Calculated properties

hcp Fe (P63/mmc), (0001) surface, 7.7 Å film
functional: rSCAN
remark: doubtful
calculated band-gap energy: 0.0 eV
expt.: bulk Fe (Im-3m): band gap = 0 eV (a metal, no gap)

tantalum tungsten nitride TaWN2 (P3m1), (11-20) slab, 9.1 Å thick layer
functional: DFT-LDA
remark: doubtful: it includes the strain energy of another functional's geometry
specific surface energy: 1.7 J m⁻²

indium aluminum sulfide InAlS3 (Cc)
functional: GGA-PBEsol
CBM effective mass: 0.27 m_0

Ga2NP (R3m), neutral vacancy on the P sublattice, supercell size: 28 atoms, reference: pure elements
functional: PET-MAD-S 1.6 (machine-learned potential)
formation energy E_f: 1.1 eV

La3TiAl2O9 (P-3m1)
functional: SevenNet-0 (machine-learned potential)
incompressibility: 175 GPa

LiAlO2 (P41212)
functional: GGA-PBEsol
lattice parameter along the a axis: 5.165 Å
lattice constant c: 6.251 Å
crystallographic density Dx: 2.626 g/cc
mean NN distance: 1.804 Å
shortest interatomic distance d_min: 1.760 Å
expt.: a = 5.169, c = 6.268 Å (γ), density = 2.605 g/cm³ (γ)

vanadium tantalum niobium oxide VTa2NbO8 (Cmm2)
functional: WC
magnetic moment per atom: 0.3 μ_B/atom

ordered Ge0.25Si0.75C (P3m1), As atom occupying a C lattice site (site 4 of 4), site fraction 1/16
functional: GGA-PBEsol
substitution energy E_sub: 3.6 eV

CdSiCTe (P3m1), (11-20) slab, 3.9 Å thick layer
functional: GGA-PBEsol
ionization potential: 5.3 eV

Yb4S3O (Pm-3m)
functional: MACE-MPA-0 (machine-learned potential)
Voigt–Reuss–Hill shear modulus: 34.17 GPa
isotropic Young's modulus in the Voigt–Reuss–Hill (VRH) scheme: 86.97 GPa
largest normal-mode wavenumber at the simulation cell's Brillouin-zone center: 249.2 cm⁻¹
Poisson's ratio (Hill): 0.272
polycrystalline P-wave velocity: 3.653 km s⁻¹
transverse sound velocity vt of the polycrystalline aggregate: 2.043 km s⁻¹

cobalt copper silicide CoCuSi2 (Pmc2_1), Ni atom occupying a Co lattice site, site fraction 1/8
functional: GGA-PBEsol
lattice parameter along the a axis: 3.380 Å
cell parameter along the b axis: 5.611 Å
lattice constant c: 5.140 Å
mean dopant-site bond length (CN = 6): 2.331 Å
ΔV_atom/V_atom: 0.284 %

Zn2NCl (Pna2_1)
functional: GGA-PBEsol
V/N: 16 Å³/atom

Bi6Te5SSe3, sheet
functional: HSE06 hybrid DFT
remark: doubtful
conduction band minimum below the vacuum level: 4.9 eV

ordered Ge0.5Si0.5O2 (Cmmm), (010) slab, 9.2 Å thick layer
functional: HSE06@PBE
ionization potential: 8.9 eV

In6As5Sb (Pm), Ge atom occupying an As lattice site (site 4 of 5), site fraction 1/10
functional: GGA-PBE
calculated HOMO-LUMO gap: 0.000 eV

beta-FeB (Pnma), Co substituting for Fe, 6.25% Co
functional: GGA-PBE
lattice parameter along the a axis: 5.392 Å
cell parameter along the b axis: 2.954 Å
lattice constant c: 3.987 Å
mean dopant-site bond length (CN = 7): 2.121 Å
ΔV_atom/V_atom: -0.103 %